| compound | symmetry | system | method | remark | result | measured |
|---|---|---|---|---|---|---|
| Hf | Fm-3m | - | LDA (VWN) | - | D(E) averaged from about 0.2 eV below to about 0.2 eV above EF 1.434 states/eV per atom; average vF 4.851 10⁵ m/s | - |
| Ca2NCl | R-3m | - | GGA-PBE | - | computed bandgap energy 2.32 eV | - |
| Co4CaO8 | R-3m | - | GGA-PBE | - | D(E) averaged from about 0.4 eV below to about 0.4 eV above EF 0.556 states/eV per atom; spin polarization around the Fermi energy -61.32 %; largest on-site spin moment 0.420 μB | - |
| Sc3In2Ga3 | P-6m2 | - | revPBE | - | D(E) averaged from about 0.2 eV below to about 0.2 eV above EF 0.813 states/eV per atom | - |
| β-Ga2Se3 | Cc | biaxially strained by -1% in the (100) plane | GGA-PBE | - | length of lattice vector a 6.826 Å; b-axis lattice constant 11.86 Å; c-axis lattice parameter 6.706 Å; mass density 4.852 g/cm3; nearest-neighbor distance averaged over all atoms 2.421 Å; shortest bond length from Se to its first coordination sphere 2.375 Å | Ga2Se3 (Cc): a = 6.66 Å (diffraction structure determination, on the paper's own axes) |
| PrTiO3 | R-3c | +2% biaxial strain in the (0001) plane | PET-OMat-S (machine-learned potential) | - | strain energy Es 9.562 meV/atom; mean biaxial stress (tension positive) 6.289 GPa | - |
| L21 SnCuNi2 | - | - | GGA-PBE | - | D(E) averaged from about 0.4 eV below to about 0.4 eV above EF 0.578 states/eV per atom | - |
| CrSe2 | - | sheet | GGA-PBE | - | net spin moment 0.71 Bohr magnetons per atom | - |
| Ti3WSi8 | Amm2 | - | r2SCAN meta-GGA | - | computed bandgap energy 0.00 eV | - |
| tetragonal ZrO2 | - | - | rSCAN | - | computed minimum direct energy gap 4.750 eV | ZrO2 (tetragonal, P42/nmc): smallest direct gap 5.87 eV (film, nanostructure, 5 nm layers in Al2O3 nanolaminate, Al2O3 absorption subtracted, optical transmission and reflection) |
| cristobalite-type BAsO4 | - | (110)-plane biaxial strain: +3%, cell clamped out of plane | GGA-PBEsol | - | static dielectric constant 5.8 | - |
| SiWSe5 | I4mm | - | GGA-PBE | - | D(E) averaged from about 0.2 eV below to about 0.2 eV above EF 0.402 states/eV per atom | - |
| FeCo | R-3m | - | r2SCAN+rVV10 | - | D(E) averaged from about 0.4 eV below to about 0.4 eV above EF 0.745 states/eV per atom; spin polarization around the Fermi energy -66.65 %; largest on-site spin moment 2.917 μB | FeCo (Pm-3m): ordered moment 2.9 μB (for Fe) |
| TiSiN2O | Cc | - | SevenNet-l3i5 (machine-learned potential) | without LO-TO splitting | highest-frequency Γ mode without LO–TO splitting 932 cm^-1 | - |
| Zn3MgO4 | Pmm2 | biaxially strained by -1.5% in the (001) plane | SCAN | - | me* 0.24 m_0 | - |
| TiZrBa2O6 | P4/mmm | -2% [110] uniaxial strain | MACE-MPA-0 (machine-learned potential) | - | strain energy Es 4.283 meV/atom; σ (uniaxial, tension positive) -4.833 GPa | - |